Ac1 Nb1 O4 (space group I4₁/a)
functional: HSE06 hybrid DFT
calculated least direct gap: 6.06 eV
calculated band gap with spin-orbit coupling: 6.00 eV

B12 Ba3 Se2 (space group I4/mmm)
functional: HSE06 hybrid DFT
calculated least direct gap: 0.76 eV

As1 Ga3 S3 (space group Cm)
functional: HSE06 hybrid DFT
calculated least direct gap: 2.27 eV
calculated band gap with spin-orbit coupling: 2.08 eV

Al2 Ga1 P3 (space group Cmc2₁)
functional: HSE06 hybrid DFT
calculated least direct gap: 2.87 eV
calculated band gap with spin-orbit coupling: 2.42 eV

Al2 O7 Si2 (space group C2/c)
functional: HSE06 hybrid DFT
calculated least direct gap: 7.17 eV
density: 3.18 g/cm³
energy above competing phases: 19 meV/atom
experimental value: Al2 O7 Si2 (metakaolinite): density = 2.6 g/cm³ (298 K)

Ge1 N4 Si2 (space group R3̄)
functional: HSE06 hybrid DFT
calculated least direct gap: 5.46 eV

palladium(II) selenite (space group P2₁/m)
functional: HSE06+D3
calculated least direct gap: 3.43 eV
calculated band gap with spin-orbit coupling: 3.03 eV
density: 5.22 g/cm³
energy above competing phases: 6 meV/atom
experimental value: PdSeO3 (P21/m): optical gap = 2.71 eV (nanostructure, 2 layers, UV-vis absorption)

CsTaWN4 (space group P-3)
functional: HSE06 hybrid DFT
calculated least direct gap: 2.92 eV